| compound | space group | system | method | remark | calculated band gap [eV] | lab value |
|---|---|---|---|---|---|---|
| ordered In0.5Ga0.5N | P3m1, #156 | +1% biaxial strain in the (10-10) plane | GLLB-SC | - | 0.9 | In0.5Ga0.5N (alloy, wurtzite, P63mc): band gap = 1.75 eV (film, 295 K, optical absorption) |
| SnO2 | P42/nmc, #137 | - | GW (G0W0@PBE) | - | 1.4 | SnO2 (tetragonal): band gap = 3.6 eV (bulk value) |
| Sc2PtGa | Fm-3m | - | SCAN | - | 0.0 | - |
| CoNiSi4 | R-3m, #166 | +1% biaxial strain in the (10-10) plane | DFT (PBE) | - | 0.0 | - |
| LuInGa2O6 | P-3m1 | -3% biaxial strain in the (0001) plane | DFT (PBEsol) | doubtful | 2.1 | - |
| MnCoPd2 | Pmmm, #47 | - | revPBE | - | 0.0 | - |
| Pb4Al2TaNbO12 | I4/mmm | on the lattice of Ba4Al2TaNbO12 | HSE06@PBE | - | 3.0 | - |
| SrSnO3 | R-3, #148 | -2% uniaxial strain along [0001] | HSE06@PBE | - | 4.4 | unstrained SrSnO3 (Pnma): band gap = 3.9 eV (powder, 295 K, UV-Vis-NIR reflectance) |
| CdHg5Te6 | Pm | - | AM05 | - | 0.0 | - |
| AlN | F-43m | +1.6% biaxial strain in the (110) plane | HSE06@PBE | - | 4.5 | unstrained AlN (zinc blende, F-43m): band gap = 5.34 eV (indirect) |
| GaS | - | nanosheet, -1.5% uniaxial strain in its plane, at right angles to a shortest lattice vector | DFT (PBE) | - | 2.5 | - |
| CoCr2O4 | F-43m, #216 | -2.25% biaxial strain in the (111) plane | DFT (PBE) | doubtful: the gap is so narrow that the bands may be crossed or inverted | 0.1 | unstrained CoCr2O4 (Fd-3m): band gap = 2.5 eV (single crystal, 10 K, optical conductivity onset from reflectivity) |